{"compound": "BeSe (beryllium selenide)", "space_group": "#194", "method": "r2SCAN meta-GGA", "volume per atom [Å³ per atom]": 15}
{"compound": "BiFeO₃ (bismuth iron oxide)", "space_group": "#9", "experimental value": "BiFeO3 (R3c): volume 12.47 Å³/atom (295 K, diffraction)", "method": "r²SCAN+rVV10", "volume per atom [Å³ per atom]": 14}
{"compound": "AgZn₂InSe₄ (silver zinc indium selenide)", "space_group": "#7", "method": "HSE06 hybrid DFT", "theoretical electronic band gap [eV]": 1.5}
{"compound": "NiPtS₂ (nickel platinum sulfide)", "space_group": "#12", "method": "r²SCAN+rVV10", "net magnetic moment μ [μB/atom]": 0.0}
{"compound": "1T-ZrSe₂", "method": "r²SCAN+rVV10", "E_f [eV per atom]": -1.6}
{"compound": "ZrVO₃ (zirconium vanadium oxide)", "space_group": "#161", "system": "transition: Néel", "method": "HSE06 fit to orders", "mean-field Néel temperature T_N from HSE06 energy mapping [K]": 170, "paramagnetic Curie temperature θ_p by energy-mapping analysis with HSE06 [K]": -220, "magnon bandwidth W from a fit to HSE06 energies of magnetic configurations [meV]": 30, "spin-wave velocity v_sw from exchange constants fitted to magnetic orders in HSE06 [km s⁻¹]": 10.8}
{"compound": "AgFeO(SeO₃)", "space_group": "#61", "method": "r²SCAN+U+rVV10", "density [g/cm³]": 5.98, "energy relative to competing phases [meV/atom]": 47}
{"compound": "TaRh6Sb", "space_group": "Fm-3m", "method": "r2SCAN meta-GGA", "volume per atom [Å³ per atom]": 15}
{"compound": "RbMnO₂ (rubidium manganese oxide)", "space_group": "#122", "method": "r²SCAN+U", "maximum spin polarization of the current over all directions [%]": 0.00, "maximum altermagnetic splitting ΔE_max [eV]": 0.00, "average altermagnetic (AM) splitting of opposite-spin bands [eV]": 0.000, "energy of the lowest non-altermagnetic order relative to the lowest altermagnetic order [meV per magnetic atom]": -104.3}
{"compound": "intermetallic Sc₂RuCd", "space_group": "#225", "method": "r²SCAN+rVV10", "density [g/cm³]": 6.83, "energy relative to competing phases [meV/atom]": 122, "cohesive energy E_c [eV per atom]": 4.53, "density of states at the Fermi level [per eV per atom]": 0.49}
{"compound": "Ba2SrFeN3", "space_group": "P61", "method": "r2SCAN meta-GGA", "net magnetic moment μ [μB/atom]": 0.0}
{"compound": "Mo₄Ir₅Ge (molybdenum iridium germanide)", "space_group": "#38", "method": "r2SCAN meta-GGA", "density [g/cm³]": 15.90, "energy relative to competing phases [meV/atom]": 83, "cohesive energy E_c [eV per atom]": 6.46, "density of states at the Fermi level [per eV per atom]": 0.56}
{"compound": "RhNbF₈ (rhodium niobium fluoride)", "space_group": "#2", "method": "r²SCAN+rVV10", "E_f [eV per atom]": -2.7}
{"compound": "Be₄Ga₂Ge₃SiN₁₀", "space_group": "#5", "method": "r²SCANh", "net magnetic moment μ [μB/atom]": 0.0}
{"compound": "Li₅Fe₄CoAs₅ (lithium iron cobalt arsenide)", "space_group": "#85", "system": "double counting: fixed, bands: r2scan, kelvin: 600", "method": "r²SCAN+DMFT at 600 K with a fixed double counting, paramagnetic", "DMFT gap in the paramagnetic phase [eV]": 0.0, "largest long-lived local moment of the paramagnet along a single axis from dynamical mean-field theory [Bohr magnetons]": 0.93, "maximum instantaneous local moment along a single axis (DMFT) [Bohr magnetons]": 2.06}
{"compound": "intermetallic Nb₂Mn₃Be(213̄0)", "space_group": "#194", "method": "r2SCAN meta-GGA", "surface energy per unit area [J m⁻²]": 2.4}
{"compound": "HfZn3", "space_group": "Fm-3m", "method": "r2SCAN meta-GGA", "density [g/cm³]": 9.91, "energy relative to competing phases [meV/atom]": 155, "cohesive energy E_c [eV per atom]": 2.78, "density of states at the Fermi level [per eV per atom]": 0.25}
{"compound": "TmSc₃O₆ (thulium scandium oxide)", "space_group": "#54", "method": "r2SCAN meta-GGA", "remark": "4f moments left out", "net magnetic moment μ [μB/atom]": 0.0}
{"compound": "CuPtS2", "space_group": "P42/m", "method": "r²SCAN+rVV10", "E_f [eV per atom]": -0.3}
{"compound": "InTi₂RuO₅ (indium titanium ruthenium oxide)", "space_group": "#51", "system": "spin-restricted", "method": "r²SCAN+U", "volume per atom [Å³ per atom]": 13}
{"compound": "Ni2Rh2O5", "space_group": "Pnma", "method": "r²SCAN+U", "density [g/cm³]": 7.30, "energy relative to competing phases [meV/atom]": 117}
{"compound": "GeWO₅", "space_group": "#2", "method": "r²SCAN+rVV10", "density [g/cm³]": 7.51, "energy relative to competing phases [meV/atom]": 40, "cohesive energy E_c [eV per atom]": 5.92}
{"compound": "ScTa₆Ge (scandium tantalum germanide)", "space_group": "#210", "method": "r2SCAN meta-GGA", "volume per atom [Å³ per atom]": 18}
{"compound": "K₅Ti₆Te₁₂ (potassium titanium telluride)", "space_group": "#8", "system": "(203) surface plane", "method": "r²SCAN+rVV10", "surface energy per unit area [J m⁻²]": 0.3}
{"compound": "intermetallic Hf₂FeAl₃", "space_group": "#212", "method": "r2SCAN meta-GGA", "maximum local magnetic moment [Bohr magnetons]": 2.17, "volume magnetization μ_0M [T]": 0.00, "magnitude of the spin polarization at the Fermi level [%]": 0.00, "energy of the lowest non-ferromagnetic order relative to the ferromagnetic state [meV per magnetic atom]": -131.4}
{"compound": "Sc2Ge2SeF13", "space_group": "P-1", "method": "r²SCAN+rVV10", "bulk modulus K [GPa]": 34}
{"compound": "Hf₅TiN₅ (hafnium titanium nitride)", "space_group": "#12", "method": "r2SCAN meta-GGA", "theoretical electronic band gap [eV]": 0.0}
{"compound": "SnGeSe₂", "space_group": "#26", "method": "HSE06 hybrid DFT", "theoretical electronic band gap [eV]": 1.1}
{"compound": "SrI₂Br₄", "space_group": "#88", "method": "r²SCAN+rVV10", "volume per atom [Å³ per atom]": 35}
{"compound": "Si₃O₄", "space_group": "#2", "method": "r2SCAN meta-GGA", "E_f [eV per atom]": -2.5}
{"compound": "CuGaCl4", "space_group": "I-4", "method": "HSE06 hybrid DFT", "theoretical electronic band gap [eV]": 3.9}
{"compound": "AgTaSb₂S₆", "space_group": "#166", "method": "r²SCAN+rVV10", "volume per atom [Å³ per atom]": 27}